Computed values

formula; space group; case; functional; volume [Å³ per atom]; observed
SrAg2PbCl6; R-3; -0.75% uniaxial strain along [1-100]; DFT (r2SCAN); 29.3; -
zincblende strontium oxide; -; -; PBEsol+D3; 20.9; SrO (Fm-3m): volume = 14.99 Å³/atom (diffraction)
BaMgYWO6; Cm; -; hybrid DFT (HSE06); 13.2; -
rhombohedral Al₃In₂N₃P₂; R3m, no. 160; -; DFT (r2SCAN); 16.0; -